At the LDA level, tetragonal SnCdS2 (P4/mmm) (at the lattice parameters of SnGeS2) (remark: doubtful) shows an average Fermi velocity of 6.772 10⁵ m/s.

At the SevenNet-l3i5 (machine-learned potential) level, hexagonal CsAlSiO4 (P63) shows a softest optical mode frequency at q = 0 (negative if unstable) of 63.82 cm⁻¹.

According to r2SCAN, InGa5SbAs5 (P3m1) (-1% biaxial strain in the (0001) plane) has an energy difference ΔE with respect to the unstrained lattice of 2.457 meV per atom and an average in-plane stress (σxx + σyy)/2 (tensile > 0) of -1.545 GPa.

At the LDA level, monoclinic SnZnS2 (Pm) ((010) plane strained biaxially by -3%) shows a mean atomic volume of 22.1 Å³ per atom.

At the PBE+U level, rhombohedral Sr4GdGa9 (R-3m) shows a magnetic moment per atom of 0.56 μ_B/atom.

At the r2SCAN level, rhombohedral TiVO3 (R3c) shows a lattice parameter along the a axis of 5.035 angstrom, a c lattice constant of 14.04 angstrom, a ρ of 4.745 g/cm3, a mean nearest-neighbour distance of 1.952 angstrom, a shortest center-to-vertex distance in the O coordination polyhedron of 1.930 angstrom and a maximum distance from O to its first-shell neighbors of 2.101 angstrom.

At the PET-OMat-S (machine-learned potential) level, cubic MgYAuPb (F-43m) shows a Voigt–Reuss–Hill shear modulus of 16.80 GPa, a modulus of elasticity (Hill average) of 46.48 GPa, a C11 of 90.08 GPa, a C12 of 54.60 GPa, a C44 of 16.20 GPa and a Poisson's ratio from the Hill-averaged bulk and shear moduli of 0.383.

At the EAM (force field) level, tetragonal PtAg2Cu3 (P4mm) (remark: doubtful: it relaxed to a cell whose proportions differ from the given one's by over 8%) shows a softest optical mode frequency at q = 0 (negative if unstable) of 57.72 cm⁻¹.

According to PBE, tetragonal LaBiAl2O6 (P4/mmm) has a calculated direct band gap of 3.428 eV.

According to PET-OMat-S (machine-learned potential), tetragonal Hf2Zr3CN4 (I4mm) (+2% uniaxial deformation along [110]) has a mean atomic volume of 12.3 Å³ per atom.

As measured, VSn2 (Fddd) has a = 5.485, b = 9.488, c = 18.667 Å (diffraction, on the paper's own axes). According to PBEsol, orthorhombic VSn2 (Fddd) (+1.6% uniaxial deformation along [010]) has a lattice parameter along the a axis of 5.417 angstrom, a b of 9.504 angstrom, a c lattice constant of 18.44 angstrom, a ρ of 8.069 g/cm3, a mean nearest-neighbour distance of 2.772 angstrom and a shortest center-to-vertex distance in the Sn coordination polyhedron of 2.758 angstrom.

According to HSE06, hexagonal WSi2 (P6222) (+2% biaxial strain in the (11-20) plane, other dimensions held) has a calculated direct band gap of 1.044 eV.